Computed values

| Formula | Space group | Case | Theory | V/N [Å³ per atom] | measured |
|---|---|---|---|---|---|
| zinc-blende AlAs | - | biaxially strained by -1.5% in the (001) plane | DFT (LDA) | 22.0 | unstrained AlAs (F-43m): volume = 22.67 Å³/atom (diffraction) |
| TaSiC2 | R-3m | - | PET-MAD-S 1.6 (machine-learned potential) | 9.8 | - |
| ZnTe | F-43m | +0.5% biaxial strain in the (111) plane | RPBE | 31.0 | unstrained ZnTe (F-43m): volume = 28.22 Å³/atom (diffraction) |
| LaAl2Ge2 | P-3m1 | uniaxial [0001] strain of +2% | AM05 | 22.1 | unstrained LaAl2Ge2 (P-3m1): volume = 22.43 Å³/atom (diffraction) |
| rock-salt LiCl | - | - | DFT-PBE | 17.2 | volume = 17.00 Å³/atom (diffraction) |
| ordered HgS0.5Te0.5 | P-4m2 | - | PET-OMAD-S (machine-learned potential) | 29.8 | - |
| Hf2Ir | I4/mcm | - | DFT-PBEsol | 19.3 | - |
| ordered Ga0.5Al0.5As | R-3m | - | DFT-PBEsol | 18.5 | - |
| Rh | Fm-3m | at 10 GPa | DFT-r2SCAN | 13.3 | Rh (Fm-3m) at ambient pressure: volume = 13.75 Å³/atom (diffraction) |
| HfZrTi2N4 | I-4m2 | - | DFT-PBE | 10.9 | - |
| CaZn5 | P6/mmm | - | DFT (LDA) | 15.8 | - |
| zinc-blende AlP | F-43m | +1% biaxial strain in the (001) plane | GFN1-xTB (tight binding) | 21.7 | - |
| HfTi3N4 | P-6m2 | - | DFT (LDA) | 9.6 | - |
| H-phase Ti2CS | - | biaxially strained by +2% in the (0001) plane | PW91 | 12.9 | unstrained Ti2CS (P63/mmc): volume = 12.49 Å³/atom (diffraction) |
| ordered LiBr0.25Cl0.75 | Pm-3m | - | DFT-PBE | 18.2 | - |
| trigonal Mg3Sb2 | - | - | PET-OMAD-S (machine-learned potential) | 25.7 | volume = 26.18 Å³/atom (diffraction) |
| GeSi3 | Fmm2 | - | DFT-PBE | 22.5 | - |
| rock-salt PbSe | Fm-3m | at 4 GPa | rSCAN | 27.5 | PbSe (Fm-3m) at ambient pressure: volume = 28.67 Å³/atom (298 K, diffraction) |
| Nb2CSn MAX phase | - | - | DFT-r2SCAN | 15.9 | - |
| ordered K0.25Na0.75F | Pm-3m | - | PET-MAD-S 1.6 (machine-learned potential) | 14.4 | - |
| NaCl-type NaBr | - | external pressure of 1 GPa | PBEsol+D3(BJ) | 23.7 | NaBr (Fm-3m) at ambient pressure: volume = 26.64 Å³/atom (diffraction) |
| β-Li3N | - | uniaxial [1-100] strain of +3% | DFT-PBEsol | 8.6 | unstrained Li3N (P6/mmm): volume = 11.36 Å³/atom (diffraction) |
| diamond-cubic Ge | Fd-3m | - | Tersoff (force field) | 22.6 | volume = 22.64 Å³/atom (298 K, diffraction) |
| Mg2AgRh | Fm-3m | - | DFT-PBEsol | 15.9 | - |